PtMo2W [P4_2/mmc] by DFT (PBEsol) -> bulk modulus 301 GPa
InAsSSe3 [P1] by GW (G₀W₀@r2SCAN) -> calculated smallest direct gap 2.310 eV
Mg6Ca2SrSb6 [P-31m] by BLYP -> energy of formation -0.9 eV per atom
HP1-SiS2, +1.6% uniaxial strain parallel to [010] by PET-OMat-S+D3(BJ) (machine-learned potential) -> volume 22 Å³ per atom [experiment: unstrained SiS2 (I-42d): volume = 21.34 Å³/atom (diffraction)]
HfSnS2Se2 [C2] by PET-OMAD-S (machine-learned potential) (remark: without LO-TO splitting) -> top optical phonon 309 cm⁻¹
MoMgSrBaO6 [F-43m] by DFT (PBEsol) -> Poisson's ratio (Hill average) 0.248, longitudinal speed of sound in a polycrystal 6.535 km/s, transverse speed of sound in a polycrystal 3.784 km/s, elastic Debye temperature 536.8 K
CaGaN [P4/mmm] by PET-MAD-S 1.6 (machine-learned potential) -> volume 16 Å³ per atom [experiment: CaGaN (P4/nmm): volume = 16.05 Å³/atom (diffraction)]
GaNiPt2 [P4/mmm], +2.25% shear, axes [001] and [100] by MACE-MPA-0 (machine-learned potential) (remark: without LO-TO splitting) -> top optical phonon 209 cm⁻¹
NiNbTa [Ima2] by MACE-MPA-0 (machine-learned potential) -> bulk modulus 214 GPa
CuZrGe2 [P4/nmm] by rev-vdW-DF2 -> density of states within about 0.2 eV of the Fermi level 0.436 states/eV per atom
AgRbSi2 [P4/mmm] by r2SCAN+D3(BJ) -> calculated smallest direct gap 0.863 eV
ordered CdSe0.8Te0.2 [C2/m] by rev-vdW-DF2 -> density of states within about 0.2 eV of the Fermi level 0.270 states/eV per atom